Computed values

[RPBE//rev-vdW-DF2] RhF(a) → Rh(a) + F(a) dissociation step on the Rh(111) facet: activation energy from the adsorbed reactant = 0.83 eV
[HSE06] Cl on O's site in amorphous In-Ga-Zn oxide (In:Ga:Zn = 1:3:2), at an O site originally bonded to Ga at 1.89 Å, Zn at 1.99 Å, Zn at 1.99 Å, Zn at 2.00 Å, Fermi level at the conduction band minimum, against ½Cl2 and ½O2 (remark: a learned potential made the glass; not checked against measurements; one site in one model; the ion has left its site, so it's more like an interstitial near a neutral vacancy; includes a lasting rearrangement of the glass): formation energy in charge state -1 = 3.50 eV
[optB88-vdW//rev-vdW-DF2] reaction Cu(iPr-amd)* → Cu* + iPr-amd* on Al-terminated θ-CuAl2(001) precovered with 21.9 Cu per nm², 1.83 nm² cell, iPr-amd: N,N'-diisopropylacetamidinate (remark: the same calculation in rev-vdW-DF2 missed its lab check on clean surfaces' barriers; the saddle has no imaginary mode on a rigid slab; the surface itself rearranges; counts from the reactant's rearranged layer; the layer is metastable): ETS relative to the gas-phase reactant = -4.36 eV, ΔETS relative to the clean surface (gas-phase reference for both) = -0.50 eV
[ωB97M-V//ωB97X-D3(BJ)] gaseous MoH(CO)3⁻, anion of: tricarbonylhydridomolybdenum: ground-state 2S + 1 value = 1
[harmonic transition-state theory on rev-vdW-DF2] the reaction W(CH2)(CH3)* → W(CH3)* + CH2* on Si-terminated tetragonal WSi2(112) (remark: this method missed its lab check on barriers; the surface itself rearranges): log10 of the reverse rate constant in s⁻¹ at 300 °C, per site at unit coverages = 3.9
[r²SCAN] amorphous In-Zn-O with In:Zn = 1:3, O atom (bonded to 1 In and 2 Zn; 3.86 Å from the defect) at interstitial H (charge -1; as a hydroxyl; nearest metals Zn at 2.2 Å, Zn at 2.4 Å, Zn at 2.4 Å, In at 2.6 Å and Zn at 2.7 Å) (remark: not checked against measurements; a learned potential made the glass; it may ionize in a larger cell; metals trap two of the electrons, and in HSE06 such forms are almost never as stable as charge +1; includes a lasting rearrangement of the glass; without the cell's charged background, about 0.2 eV higher per unit of positive charge; with the core hole its sign may differ): initial-state ΔBE(O 1s) vs. the O mean in the defect-free film = -0.35 eV, O 1s binding energy shift in the initial-state approximation, relative to the same atom without the defect = -0.25 eV
[ωB97M-V//ωB97X-D3(BJ)] gas-phase F⁺ formation via e⁻ + RhF → Rh + F⁺ + 2e⁻ (remark: not checked against measurements; unsure, as CCSD(T) disagrees; a ground state's spin is unsure; an atom's spin-orbit lowering may be too small): Eth (thermochemical, 0 K) = 21.66 eV
[r²SCAN+rVV10//rev-vdW-DF2] the reaction Ir(MeCp)(chd)* → Ir(cyclo[CH2CHCHCHCHCH])(MeCp)* + H* on Ir(111), chd: 1,3-cyclohexadiene (remark: this method puts whole depositions too far uphill): ΔE of reaction with adsorbates at infinite separation = -3.16 eV
[transition-state theory on optB88-vdW//r²SCAN+rVV10] a-SiO2 (4.1 OH/nm²), reaction O-H* + Ru(chd)(CO)3 → O-Ru(CO)3(chd·H)* (Ru(chd)(CO)3 = tricarbonyl(1,3-cyclohexadiene)ruthenium) at a full inhibitor layer of bis(dimethylamino)dimethylsilane (bound by SiMe2(NMe2)2 + H* → SiC4H12N* + C2H7N; 2.1 per nm²), 1.45 nm² slab cell, gas phase at 10 Pa (remark: not checked against measurements; from a constrained structure, not a true saddle; one patch of a glass that a learned potential made; the final products' energy is unknown; the slab has a lower form; with estimated vibrations): log10 of the site-normalized net reaction rate in s⁻¹ at 150 °C, with competing channels neglected = -43.6, log10 of the site-normalized net reaction rate in s⁻¹ at 250 °C, with competing channels neglected = -35.6, log10 of the site-normalized net reaction rate in s⁻¹ at 350 °C, with competing channels neglected = -30.2
[CCSD(T)//ωB97X-D3(BJ)] the gas-phase dissociative ionization e⁻ + CF2Br → CFBr⁺ + F + 2 e⁻ (remark: not checked against measurements): Eth (thermochemical, 0 K) = 13.80 eV
[rev-vdW-DF2//r²SCAN+rVV10] bare W(110) surface, reaction MoCl5 → MoCl4* + Cl* at a full inhibitor layer of hexanethiol (bound by HexSH → C6H13S* + ½ H2; 6.1 per nm²), 1.48 nm² periodic slab model (remark: not checked against measurements; the inhibitors move aside, over an unknown barrier; the top may be a constrained point on the way into the layer): saddle-point energy relative to the isolated reactants = 2.91 eV, inhibitor-induced shift in transition-state energy (inhibited minus uninhibited surface, each at its best site) = 9.05 eV
[r²SCAN] orthorhombic Si2CN4 [Aea2], Ge_C: shortest Ge–N bond length, q = +1 = 1.70 Å, Ge off-site displacement, q = +1 = 1.00 Å, shortest Ge–N bond length, q = 0 = 1.67 Å, Ge off-site displacement, q = 0 = 0.28 Å, shortest Ge–N bond length, q = -1 = 1.74 Å, Ge off-site displacement, q = -1 = 0.67 Å
[HSE06 on r²SCAN geometries] glassy Ga2O3, H atom (neighbours Ga at 1.53 Å (which has 3 O); nearest O at 2.71 and 2.72 Å) at an O vacancy holding one H (charge 0; as H on metal; the missing O was bonded to 3 Ga; nearest metals Ga at 1.8 Å, Ga at 2.0 Å, Ga at 2.1 Å, Ga at 3.2 Å and Ga at 3.4 Å) (remark: not checked against measurements; a learned potential made the glass; this form is never the stable one in HSE06): ¹H isotropic hyperfine parameter a = 60.7 MHz, ¹H hyperfine coupling tensor principal component (smallest in magnitude) = 54.9 MHz, principal hyperfine parameter Aii of ¹H (second largest in magnitude) = 56.1 MHz, largest-magnitude principal value of the ¹H hyperfine tensor = 71.2 MHz
[rev-vdW-DF2] (2×1) phase of H-covered Si(001), band of the antisymmetric stretch of H bonded to two Si (one mode per cell) at the reacting site after the step H* + H* → H2(g) (with both atoms from the first of two neighbouring top atoms that aren't dimerised (SiH-H and SiH-H); each site atom also has an outer H), slab model with a cell area of 2.4 nm² (remark: not checked against measurements; the product may have lower forms): absolute IR intensity A per cell (E-field perpendicular to the surface) = 5.1 km/mol
[HSE06] O vacancy near the interface of the (001) face of monoclinic HfO2 on amorphous SiO2, 6.0 Å into the amorphous SiO2 from interface 1, total charge 0, reaction: Si-Si + H2O → Si-OH + H-Si (remark: one path at one site in one model; may include a change elsewhere in the stack; not checked against measurements): energy of the initial state with respect to the neutral site plus free H2O = -0.02 eV, ΔETS vs. neutral site + H2O(g) = 1.88 eV, ΔEFS vs. neutral site + H2O(g) = -0.55 eV
[r²SCAN] Rh_Ti substitutional defect in amorphous Ti35Al15N50, averaged over the different sites (remark: not checked against measurements; a learned potential made the glass; only 1 site gave a value; sites were chosen for an easy hop of the host's atom): attractive interaction energy with a neighbouring Ti vacancy (negative if repulsive) = -0.53 eV, vacancy-mechanism activation energy referenced to Ti self-diffusion, ΔEm − Eb with Eb positive for attraction = 0.83 eV
[HSE06-D3(BJ)//r²SCAN+rVV10] otherwise H-passivated Si(001)-2×1 surface, reaction Cl* + H* → HCl(g) (recombinative desorption) at neighbouring atoms of two dimers in one row (Si-Cl and Sn-H), 2.36 nm² simulation cell (remark: r2SCAN+rVV10 missed its lab check on barriers; the saddle may be that of another motion): activation energy = 2.23 eV, activation energy of the reverse reaction starting from the adsorbed products = 0.04 eV, overall reaction barrier, maximum energy rise from any state to a subsequent state, including product desorption = 2.55 eV
[RPBE//r²SCAN+rVV10] hydroxylated α-Al2O3(0001) surface (15.3 bridging OH nm⁻²), reaction O-H* + O-MoF5* → (O)2MoF4* + HF (later ligand exchange; following O-H* + MoF6 → O-MoF5* + HF; the grafted Mo is bonded to one O of the surface), 1.37 nm² simulation cell (remark: r2SCAN+rVV10 missed its lab check on barriers; a higher saddle may lie on the way; a lower path may exist): activation energy = 1.79 eV, activation energy of the reverse reaction starting from the adsorbed products = 1.07 eV
[r²SCAN] amorphous InGaZnO4 (cooled at 270 K/ps), O atom (bonded to 1 In and 2 Zn at 1.89 to 2.07 Å), defect-free, quenched sample 7 (remark: such values missed their lab check; a learned potential made the glass): NQCC C_Q for ¹⁷O = 3.78 MHz, η (EFG) = 0.55
[RPBE//rev-vdW-DF2] CH3NH2(ads) → CH2NH2(ads) + H(ads) on CoAl(110) with mixed Al/Co termination (remark: not checked against measurements): ΔE of reaction with adsorbates at infinite separation = 0.10 eV
[rev-vdW-DF2] otherwise H-covered Ge(110), band of the Ge-H stretch of GeH bonded to three Ge (2 modes per cell) at the reacting site before the step H2S(g) → SH* + H* (at two bonded surface atoms (bare Ge and bare Ge)), 1.4 nm² cell (remark: not checked against measurements): absolute IR intensity A per cell (E-field perpendicular to the surface) = 31 km/mol
[DD-r²SCAN] monoclinic HfO2 [P21/c], Mn on Hf's site, net spin 4 μB at charge -1 and 5 μB at charge -2 (remark: other motions may carry the capture; the host also self-traps holes; such barriers missed their lab check, and real ones can be far lower): non-radiative hole-capture barrier by Marcus theory, starting from charge state -2 = 0.42 eV
[ωB97X-D3(BJ)] gaseous GaMe(OH), name: hydroxo(methyl)gallium: internuclear separation R(Ga–C) = 1.993 Å, internuclear separation R(Ga–O) = 1.807 Å, C-Ga-O bond angle = 113 °
[BEEF-vdW on rev-vdW-DF2 geometries] pristine Mo(110), ordered monolayer of the carboxylic acid C13H26O2 (R-COOH → RCOO* + ½ H2, R = dodecyl), coverage 4.77 molecules nm⁻², 1 per surface cell (remark: not checked against measurements): substrate work function before coating = 4.79 eV
[RPBE] TiNiSi-type RuScSi: a = 6.7036 Å, b-axis length = 4.1831 Å, c-axis lattice parameter = 7.0457 Å; vs experiment: a = 6.622, b = 4.1, c = 7.044 Å (orthorhombic Co2P-type (TiNiSi-type), 300 K, powder XRD, on the paper's own axes)
[LAK on r²SCAN geometries] amorphous In-Zn-O with In:Zn = 1:1, O atom (bonded to 3 In and 1 Zn; 3.57 Å from the defect) at interstitial H (charge -1; as a hydroxyl; nearest metals In at 2.7 Å, In at 2.7 Å, In at 2.9 Å, In at 3.1 Å and Zn at 3.1 Å) (remark: such values missed their lab check; a learned potential made the glass; it may ionize in a larger cell; metals trap two of the electrons, and in HSE06 such forms are almost never as stable as charge +1; includes a lasting rearrangement of the glass): NQCC C_Q for ¹⁷O = 1.76 MHz
[r²SCAN] beta-Si3N4, diffusion of interstitial O, path: the lowest for long-range travel along one line, charge -2 (remark: a rival form or path lies close; not checked against measurements): migration volume ΔVm = ∂Em/∂P = -2.2 Å^3, dE_m/dε for in-plane biaxial strain, (001) plane (ε > 0 in tension) = 107 meV/%, minimum strain derivative of the migration barrier over orientations, uniaxial stress along [100] (tensile strain positive) = -17 meV/%, upper limit over orientations of the slope of hopping barrier versus tensile strain, uniaxial loading along [100] = 63 meV/%
[r²SCAN] interstitial hydrogen at the commensurate interface between Al3Sc(111) and the titanium-terminated TiN(111) surface, solute coverage 1 atom per 0.87 nm², 1:4 coincidence cell, 0° rotation, TiN strained -3.4% and -3.4% (remark: not checked against measurements; an idealized interface, with no sites tried inside the TiN; the conductor would break within itself first): free-surface segregation energy from an interstitial site in bulk Al3Sc (negative if bound), solute on the Al3Sc fracture surface = -1.24 eV
[ωB97M-V//ωB97X-D3(BJ)] the gas-phase dissociative electron attachment e⁻ + TaCl4(OSiMe3) → TaCl4⁻ + OSiMe3 (remark: not checked against measurements; a ground state's spin is unsure): Eth (thermochemical, 0 K) = 2.92 eV
[r²SCAN + one-dimensional multiphonon theory with HSE06 coupling] B4 ZnO, Vac_O–Vac_O pair, total spin moment of 1 μB in the +3 charge state and 0 μB in the +2 charge state (remark: one charge is never the lowest (negative U); the pair isn't bound at some charges; one charge would lose its carrier to a band; other routes probably dominate; such values missed their lab check badly, and real capture can be far faster): direct nonradiative multiphonon electron capture cross section at room temperature, initial charge state +3 = 1.6e-14 cm²
[binary-encounter-Bethe (BEB) theory on Hartree-Fock orbitals with an ωB97M-V threshold] gaseous TaF4(OH), name: tetrafluoro(hydroxo)tantalum (remark: not checked against measurements; Hartree-Fock's electronic state may differ from DFT's): k_ion (Maxwellian electrons, kBT = 2 eV) = 1.4e-17 m³/s, k_ion (Maxwellian electrons, kBT = 3 eV) = 2.6e-16 m³/s, k_ion (Maxwellian electrons, kBT = 5 eV) = 3.4e-15 m³/s, k_ion (Maxwellian electrons, kBT = 10 eV) = 3.1e-14 m³/s
[HSE06 on r²SCAN geometries] amorphous In-Ga-Zn-O (In:Ga:Zn = 3:2:1), O atom (bonded to 2 In, 1 Ga and 1 Zn; to 1 In, 1 Ga and 1 Zn without the defect; 3.04 Å from the defect) at an O vacancy holding two H (charge 0; as two H on metals; the missing O was bonded to 2 In and 1 Zn; nearest metals In at 2.0 Å, Zn at 2.3 Å, In at 2.4 Å, Ga at 2.8 Å and Ga at 3.4 Å) (remark: such values missed their lab check; a learned potential made the glass): NQCC C_Q for ¹⁷O = -3.27 MHz